Simulation summary

InAlN2 (Cm), under uniaxial strain of -1.5% in the [100] direction by HSE06+D3(BJ) → calculated smallest direct gap 2.481 eV; vs measured: Al0.5In0.5N (alloy, wurtzite, P63mc): optical gap = 2.56 eV (film, sputtered on sapphire, degenerate n-type 10^20-10^21 cm-3, Burstein-Moss shifted)
low quartz (SiO2), under biaxial strain of -3% in the (0001) plane, other dimensions fixed by MS2 → calculated smallest direct gap 6.731 eV; vs measured: unstrained SiO2 (P42/mnm): optical gap = 8.75 eV (single crystal, 290 K, optical absorption threshold)